{"compound": "chalcopyrite CuBS2", "system": "biaxial ε∥ = +2.4%, (001) plane", "method": "GLLB-SC", "calculated band gap [eV]": 2.83, "experiment": "unstrained CuBS2 (I-42d): band gap 3.61 eV (powder, UV-Vis diffuse reflectance)"}
{"compound": "LuCu2Li", "space_group": "Fm-3m", "method": "vdW-DF-cx", "lowest optical phonon at the zone centre (negative if imaginary) [cm⁻¹]": 107.3}
{"compound": "WMoS4", "space_group": "P-6m2", "system": "+1.5% (0001) biaxial strain, out-of-plane dimension fixed", "method": "DFT (PBE)", "mean electron effective mass [m_e]": 0.65}
{"compound": "hexagonal-diamond germanium", "method": "r2SCAN meta-GGA", "remark": "without LO-TO splitting", "highest zone-center phonon frequency [cm-1]": 300, "experiment": "highest zone-centre phonon 299 cm⁻¹ (4-layer polytype, powder, Raman)"}
{"compound": "3R-WS2", "space_group": "R3m", "system": "-3.6% biaxial strain in the (0001) plane", "method": "MS2", "mean electron effective mass [m_e]": 0.43}
{"compound": "WSSe", "system": "2D form, in-plane strain: +1.6%, biaxial", "method": "DFT (PBE)", "remark": "doubtful", "electron affinity [eV]": 3.62}
{"compound": "SrCdSn2", "space_group": "Amm2", "method": "LAK", "remark": "doubtful: it includes the strain energy of another functional's geometry", "formation energy [eV/atom]": -0.16}
{"compound": "In2AlN3", "space_group": "I-4m2", "method": "PET-OMat-S (machine-learned potential)", "elastic constant C44 [GPa]": 93.67, "Poisson's ratio (Hill average)": 0.287, "Vickers hardness (empirical estimate) [GPa]": 10.47, "longitudinal speed of sound in a polycrystal [km/s]": 6.278, "transverse speed of sound in a polycrystal [km/s]": 3.434, "elastic Debye temperature [K]": 472.4}
{"compound": "Ca2CdGe", "space_group": "Fmmm", "system": "+2% [001] uniaxial strain", "method": "LDA (VWN)", "density of states within about 0.2 eV of the Fermi level [states/eV per atom]": 0.360}
{"compound": "Fe3Pt3PdNi5", "space_group": "Pm", "method": "r2SCAN meta-GGA", "density of states within about 0.4 eV of the Fermi level [states/eV per atom]": 0.643, "spin polarisation near the Fermi level [%]": -54.17, "largest spin moment on one atom [μB]": 3.379}
{"compound": "Bi3Sb", "space_group": "Cm", "system": "+1.5% uniaxial strain along [100]", "method": "optB88-vdW", "remark": "doubtful", "density of states within about 0.2 eV of the Fermi level [states/eV per atom]": 0.093}
{"compound": "Ge5Si3", "space_group": "Cm", "system": "ε = +4.5% along [100], all other strain components zero", "method": "DFT (PBEsol)", "remark": "doubtful", "energy relative to the unstrained cell [meV/atom]": 21.07}
{"compound": "SnGeS2", "space_group": "Cc", "method": "PET-OMat-S (machine-learned potential)", "remark": "doubtful: it includes the strain energy of another functional's geometry", "formation energy [eV/atom]": -0.35}
{"compound": "HZO", "space_group": "Pc", "system": "biaxial ε∥ = +1%, (001) plane", "method": "DFT (PBEsol)", "volume [Å³/atom]": 11.2}
{"compound": "WTaAl4", "space_group": "Imma", "method": "MACE-MPA-0 (machine-learned potential)", "volume [Å³/atom]": 15.5}
{"compound": "Li2CdSiO4", "space_group": "C2/m", "method": "DFT (PBEsol)", "lattice constant a [Å]": 9.673, "lattice constant b [Å]": 2.827, "lattice constant c [Å]": 5.681, "density [g/cm³]": 4.692, "mean distance to the nearest neighbour [Å]": 1.902, "β of the conventional cell [°]": 95.72}
{"compound": "Mg2CdZnSe4", "space_group": "P3m1", "method": "BLYP+D3(BJ)", "elastic Debye temperature [K]": 214.3}
{"compound": "Ag3SnP7", "space_group": "P2_1/m", "system": "biaxial ε∥ = +3%, (001) plane", "method": "GLLB-SC", "calculated band gap [eV]": 1.23}
{"compound": "HfNF", "space_group": "P-1", "system": "biaxial ε∥ = -1%, (001) plane", "method": "DFT (PBE)", "energy relative to the unstrained cell [meV/atom]": 2.004, "mean in-plane stress, positive in tension [GPa]": -2.069}
{"compound": "GaAlAsSb", "space_group": "P3m1", "method": "SevenNet-l3i5 (machine-learned potential)", "bulk modulus [GPa]": 54}
{"compound": "CdZnS2", "space_group": "P3m1", "system": "-3% biaxial strain in the (11-20) plane", "method": "DFT (PBEsol)", "lattice constant a [Å]": 3.885, "lattice constant c [Å]": 6.336, "density [g/cm³]": 4.705, "mean distance to the nearest neighbour [Å]": 2.346, "shortest distance from Cd to its first shell of neighbours [Å]": 2.465, "longest distance from Cd to its first shell of neighbours [Å]": 2.483}
{"compound": "GdCu5", "space_group": "P6/mmm", "system": "-1% [11-20] uniaxial strain", "method": "DFT (PBEsol)", "net magnetic moment [μB/atom]": 1.21}
{"compound": "SnPtS4", "space_group": "C2/m", "system": "+3% (001) biaxial strain, out-of-plane dimension fixed", "method": "PET-MAD-S 1.6+D3(BJ) (machine-learned potential)", "energy relative to the unstrained cell [meV/atom]": 14.54, "mean in-plane stress, positive in tension [GPa]": 3.410}
{"compound": "KBiHf2O6", "space_group": "Pmm2", "system": "+3% [010] uniaxial strain", "method": "HSE06@PBE", "calculated smallest direct gap [eV]": 4.786}
{"compound": "Li8PbO6", "space_group": "R-3", "system": "+2.25% shear strain between [1-100] and [0001]", "method": "GLLB-SC", "remark": "doubtful", "hole mass (harmonic mean over directions) [m_e]": 1.984}
{"compound": "AlB7P8", "space_group": "Imm2", "method": "PBE+D3(BJ)", "mean electron effective mass [m_e]": 0.36}
{"compound": "Ge2Zn2SeTe3", "space_group": "P4/mmm", "method": "DFT-LDA", "remark": "doubtful", "density of states within about 0.2 eV of the Fermi level [states/eV per atom]": 0.227}
{"compound": "GeHf5N8", "space_group": "Pm", "method": "DFT (PBE)", "remark": "doubtful", "mean electron effective mass [m_e]": 0.45}
{"compound": "GeBiSbTe4", "system": "2D form, in-plane strain: +0.5%, biaxial", "method": "HSE06@PBE", "calculated smallest direct gap [eV]": 0.902}
{"compound": "Co3Ge2", "space_group": "P-6m2", "system": "-0.75% [0001] uniaxial strain", "method": "CHGNet 0.3.0 (machine-learned potential)", "energy relative to the unstrained cell [meV/atom]": 0.439, "uniaxial stress, positive in tension [GPa]": -1.565}
{"compound": "PbCrSi", "space_group": "C2", "method": "DFT (PBEsol)", "formation energy [eV/atom]": 0.32}
{"compound": "ScZr2C3", "space_group": "I4/mmm", "method": "DFT-LDA", "density of states within about 0.2 eV of the Fermi level [states/eV per atom]": 0.321}